DFT-r2SCAN run on KLuMo₂O₈ (P3̄m1) finished: volume = 18 Å³ per atom [experiment: KLuMo2O8 (Pbcn): volume 14.95 Å³/atom (100 K, diffraction)]
DFT-r2SCAN run on ZnAl14Si (Amm2) finished: shear modulus = 33.2 GPa, Young's modulus = 88.8 GPa, Poisson ratio = 0.34, density = 3.11 g/cm³, hydrostatic bulk modulus = 90.2 GPa, universal anisotropy index = 0.08
DFT-r2SCAN run on SrCuSn3 (Cmcm) finished: unscreened plasma energy of free electrons = 4.44 eV, least unscreened plasma energy over polarisations = 2.04 eV, lowest plasmon = 12.48 eV, plasmonic quality −ε1/ε2 at 633 nm = 0.20, sunlight absorbed by an opaque piece = 37 %, daylight through a 10 nm film = 25 %
DFT-r2SCAN run on K₃Ac(PO₄)₂ (P2₁/m) finished: mean Bader basin volume (K) = 18.5 Å³, mean Bader basin volume (Ac) = 20.9 Å³, mean Bader basin volume (P) = 2.8 Å³, mean Bader basin volume (O) = 16.1 Å³
DFT-r2SCAN run on Ba₂AgAu₃Al₄ (P4̄m2) finished: absorption of a small sphere in water (400 to 700 nm) = 25 μm²/μm³, absorption of a small sphere in water (700 to 1350 nm) = 4.9 μm²/μm³
r²SCAN+rVV10 run on C₁₀H₈CoN₆O₄S₂ (P1̄) finished: elastic constant (C44) = 6.9 GPa, elastic constant (C55) = 7.7 GPa, elastic constant (C66) = 14.6 GPa, elastic constant (C14) = -2.9 GPa, elastic constant (C15) = 1.9 GPa, elastic constant (C16) = -5.0 GPa
r²SCAN+rVV10 run on UBr₃F (C2/m) finished: energy above hull = 32 meV/atom, cohesive energy = 4.45 eV/atom, density = 5.64 g/cm³, formation energy with spin-orbit coupling = -2.179 eV/atom
DFT-HSE06 run on CaCu4As2 (R-3m) finished: calculated band gap = 0.0 eV